Computed values

Q: What does mBJ give for monoclinic zinc orthovanadate [C2/m]?
A: The hole mass (harmonic mean over directions) is 2.574 m_e.

Q: What does DFT-LDA give for tetragonal SrPd2GaAl [I-4m2]?
A: The formation energy is -0.71 eV per atom.

Task: estimate the PET-MAD-S 1.6 (machine-learned potential) result for hexagonal LuGa2 [P6/mmm] (remark: doubtful: it relaxed to a cell whose proportions differ from the given one's by over 8%).
Answer: bulk modulus 83 GPa

Task: estimate the GW (G0W0 from HSE06) result for Cl [Cmce].
Answer: calculated band gap 6.97 eV

Q: What does rMS-RPBEl give for tetragonal Ti4NbCo5 [P4/mmm] (P = 12 GPa) (remark: doubtful)?
A: The magnetic moment is 0.35 μB per atom.

Task: estimate the HSE06 hybrid DFT result for orthorhombic BaCuSn2 [Cmcm].
Answer: volume 27.6 Å³ per atom

Q: What does r2SCAN meta-GGA give for Pb3SSe2 [P-3m1] (+1.5% biaxial strain in the (0001) plane)?
A: The lattice constant a is 4.386 Å, the lattice constant c is 10.41 Å, the density is 7.769 g/cm³, the mean distance to the nearest neighbour is 3.058 Å, the shortest distance from S to its first shell of neighbours is 3.021 Å and the longest distance from S to its first shell of neighbours is 3.021 Å.

Q: What does SCAN+rVV10 give for triclinic CuFeBr2I2 [P1]?
A: The magnetic moment is 0.00 μB per atom.

Task: estimate the r2SCAN meta-GGA result for Zr6IrSb2 [P-62m] (+2.4% biaxial strain in the (0001) plane, other dimensions held).
Answer: density of states within about 0.2 eV of the Fermi level 0.630 states/eV per atom, energy relative to the unstrained cell 22.24 meV/atom and mean in-plane stress, positive in tension 6.536 GPa

Q: What does r2SCAN+D3(BJ) give for C2N4O4Te3 [C2/c] (-2.4% uniaxial strain along [010])?
A: The energy relative to the unstrained cell is 1.725 meV/atom and the uniaxial stress, positive in tension is -1.367 GPa.

Task: estimate the DFT (PBEsol) result for monoclinic magnesium silicon nitride [Cm].
Answer: bulk modulus 178 GPa
When MgSiN2 (Pna21) is measured, the bulk modulus is 184 GPa (powder).

Task: estimate the PBEsol+DMFT result for rhombohedral GdCuO3 [R-3c].
Answer: largest lasting moment of a d shell in the paramagnet 0.119 μB, largest instantaneous moment of a d shell 0.947 μB and mass enhancement of the quasiparticles 1.332

Task: estimate the r2SCAN meta-GGA result for tetragonal ordered Mg0.5Hg0.5PbP2 [I-4].
Answer: density 5.933 g/cm³, mean distance to the nearest neighbour 2.565 Å, lattice constant a 5.985 Å, lattice constant c 11.93 Å and mean distance from the Pb site to its 4 nearest neighbours 2.622 Å

Task: estimate the SG4 result for rhombohedral PbSnHg2Se4 [R3m] (remark: doubtful: it includes the strain energy of another functional's geometry).
Answer: formation energy -0.29 eV per atom

Q: What does DFT (PBEsol) give for monoclinic ordered K2Na0.5Li0.5BP2 [Cm]?
A: The volume is 25.1 Å³ per atom.

Task: estimate the PET-MAD-S 1.6 (machine-learned potential) result for Au8In3Sn [R3m] (remark: without LO-TO splitting).
Answer: highest zone-center phonon 198 cm⁻¹

Q: What does SG4 give for Al3Se2S [P3m1]?
A: The calculated smallest direct gap is 2.075 eV.

Task: estimate the DFT (PBEsol) result for trigonal YGaN2 [P-3m1].
Answer: median energy of the optical transitions 4.221 eV

Task: estimate the DFT (PBEsol) result for hexagonal Ti3C2As [P6_3/mmc] (-3% (10-10) biaxial strain, out-of-plane dimension fixed).
Answer: density of states within about 0.4 eV of the Fermi level 0.400 states/eV per atom, energy relative to the unstrained cell 33.08 meV/atom and mean in-plane stress, positive in tension -16.22 GPa

Q: What does HSE06 hybrid DFT give for orthorhombic ordered Ga0.25Al0.75P [Pmm2]?
A: The calculated band gap is 2.29 eV.

Task: estimate the r2SCAN meta-GGA result for triclinic BeCu2SiTeSe3 [P1] (ordering with P1 symmetry, 50% of pairs unlike) (remark: doubtful: it includes the strain energy of another functional's geometry).
Answer: formation energy -0.30 eV per atom

Task: estimate the DFT-LDA result for tetragonal CoCuO4 [I4_1md] (P = 4 GPa).
Answer: magnetic moment 0.30 μB per atom

Task: estimate the MS-B86bl result for hexagonal Y3IrCuNiAl3 [P-62c] (remark: doubtful: it includes the strain energy of another functional's geometry).
Answer: energy relative to the P-6 order 3.600 meV/atom

Task: estimate the SevenNet-0 (machine-learned potential) result for tetragonal SrSnHf2O6 [P4/mmm].
Answer: lowest optical phonon at the zone centre (negative if imaginary) -165.8 cm⁻¹